Calculated properties

Q: What does PBE give for In4Ga4P5As3 (space group Cm, No. 8) (ordering with Cm symmetry, 50% of pairs unlike)?
A: The lattice constant a is 14.30 Å, the lattice constant b is 8.213 Å, the lattice parameter c is 7.145 Å, the crystallographic density D_x is 4.709 g/cm3, the mean nearest-neighbour distance is 2.469 Å and the β angle of the conventional unit cell is 110.0 °.

Measurements on FeCoNi (Fm-3m) find a shear modulus of 60 GPa (polycrystal) and a Young's modulus of 162 GPa (polycrystal).
Q: What does EAM (force field) give for FeCoNi (space group I4mm)?
A: The G_Hill is 56.62 GPa, the Hill-averaged Young's modulus is 151.4 GPa, the elastic modulus C11 is 265.8 GPa, the elastic modulus C12 is 59.79 GPa, the elastic modulus C13 is 142.8 GPa and the elastic modulus C33 is 175.1 GPa.

Q: What does WC give for a 2D sheet of VMoSeTe3 (remark: doubtful)?
A: The vacuum work function is 5.07 eV.

Task: estimate the CHGNet 0.3.0 (machine-learned potential) result for bismuth oxyselenide (space group I4/mmm, No. 139).
Answer: elastic modulus C11 110.2 GPa, elastic modulus C12 79.61 GPa, elastic modulus C13 51.20 GPa, elastic modulus C33 88.91 GPa and elastic modulus C44 -15.97 GPa

Task: estimate the r2SCAN result for Li6CoCl8 (space group Fm-3m) (-0.8% biaxial strain in the (111) plane).
Answer: max. atomic spin moment m_s 2.589 μ_B

Task: estimate the PBEsol result for InAl2P2As (space group Imm2, No. 44).
Answer: E_form -0.41 eV atom⁻¹

Q: What does optB88-vdW give for PbCrO3 (space group Pm-3m, No. 221) (in the unit cell of PbVO3)?
A: The net spin moment is 0.40 Bohr magnetons per atom.

Experiment gives VO2 (P42/mnm) a volume of 9.77 Å³/atom (diffraction).
Task: estimate the PBEsol result for rutile vanadium dioxide (space group P42/mnm, No. 136).
Answer: cell volume per atom 9.6 Å³ per atom

Q: What does LDA give for Ga3Al3N4Sb2 (space group P3m1, No. 156) (at 2 GPa) (remark: doubtful: the average over energy may be far from the value at the Fermi level itself, and can even change the other way)?
A: The mean density of states in a window of roughly ±0.4 eV centred on E_F is 0.218 states/eV per atom.

As measured, unstrained PbCl2 (Pnma) has a volume of 25.91 Å³/atom (diffraction).
Q: What does PBEsol give for orthorhombic lead chloride (+1.2% equibiaxial strain in (010))?
A: The cell volume per atom is 25.9 Å³ per atom.

Task: estimate the PBEsol result for SiGe7 (space group Amm2, No. 38) (+3.6% shear deformation between [100] and [010]).
Answer: energy difference ΔE with respect to the unstrained lattice 3.380 meV atom⁻¹ and shearing stress (τ) 1.313 GPa

Q: What does PBEsol give for NaSnS2 (space group Fd-3m, No. 227)?
A: The mean density of states in a window of roughly ±0.4 eV centred on E_F is 0.480 states/eV per atom and the ΔE vs. R-3m order is 12.53 meV atom⁻¹.